DFT results

According to r2SCAN-L, Hf4ZrRh (space group P4/mmm) (+1% uniaxial strain along [001]) has a calculated band gap Eg of 0.00 eV. According to SCAN+rVV10, MgCd4S3Se2 (space group R3m) has a calculated smallest valence-to-conduction band gap at the same k-point of 1.167 eV. As measured, NbB2 (P6/mmm) has a Debye temperature of 846 K (polycrystal, calorimetric, low-temperature specific heat). At the r2SCAN level, hexagonal niobium diboride shows an elastic Debye temperature θD of 870.0 K. According to HSEsol, MoPt3 (space group R-3m) has an atomic volume of 14.8 Å3/atom.